Calculated properties

| compound | space group | system | functional | remark | result | experiment |
|---|---|---|---|---|---|---|
| SrZrNi4P4 | C2/m | at 9 GPa | GGA-PBEsol | - | volume per atom 13 Å³/atom | - |
| CrO2 | Pbcn | - | PW91 | - | DOS within ~0.4 eV of EF 0.412 states/eV per atom; spin polarization ratio near the Fermi energy 99.75 %; highest spin magnetic moment among all atomic sites 2.043 μB | - |
| BAl7N8 | Cm | - | GGA-PBEsol | - | crystallographic density Dx 3.273 g/cc; mean NN distance 1.803 Å; unit cell dimension a 20.22 Å; unit cell dimension b 3.057 Å; c lattice constant 5.295 Å; interaxial angle β in the conventional cell 104.9 deg | - |
| hexagonal zinc monosulfide | - | +2.4% [11-20] uniaxial strain | Stillinger-Weber (force field) | - | frequency of the lowest Γ-point optical mode (negative values denote imaginary frequencies) 84.34 cm^-1 | - |
| Mg4HfSiO8 | F-43m | - | GGA-PBEsol | - | volume per atom 10 Å³/atom | - |
| LuTaO4 | Pc | - | RPBE | - | harmonic mean of the directional hole effective masses 2.507 m₀ | - |
| YZnPO | R-3m | -1.6% (10-10) biaxial strain | PET-OMAD-S (machine-learned potential) | - | energy relative to the unstrained structure 5.143 meV atom⁻¹; mean biaxial stress (tension positive) -3.302 GPa | - |
| Ba2PCl | R-3m | +4.5% uniaxial strain along [1-100] | GGA-PBE | - | energy relative to the unstrained structure 10.32 meV atom⁻¹; uniaxial stress σ (positive in tension) 2.000 GPa | - |
| spinel CuIr2S4 | - | -4.5% (001) biaxial strain | PET-OMAD-S (machine-learned potential) | - | volume per atom 16 Å³/atom | unstrained CuIr2S4 (Fd-3m): volume = 17.05 Å³/atom (295 K, diffraction) |
| SrPbZr2O6 | I-42m | - | GGA-PBEsol | doubtful | electron band mass 0.50 m₀ | - |
| CdHgZnTe3 | P3m1 | -1.2% (0001) biaxial strain | GGA-PBEsol | - | volume per atom 32 Å³/atom | - |
| hafnium germanate | P-4m2 | - | GW (G0W0 from PBE) | - | calculated smallest valence-to-conduction band gap at the same k-point 2.099 eV | - |
| HfSi2N4 | Cc | -3.6% [100] uniaxial strain | PBE0@PBE | - | calculated energy gap 3.8 eV | - |
| aluminum orthotantalate | P-4m2 | - | MACE-MPA-0 (machine-learned potential) | - | volume per atom 10 Å³/atom | AlTaO4 (C2/m): volume = 11.73 Å³/atom (diffraction) |
| Bi4AsO4I | C2/m | -1.5% uniaxial strain along [001] | SevenNet-0 (machine-learned potential) | - | volume per atom 20 Å³/atom | - |
| Sc2GaAlO6 | R3 | - | MACE-MPA-0 (machine-learned potential) | without LO-TO splitting | highest-frequency Γ mode without LO–TO splitting 655 cm^-1 | - |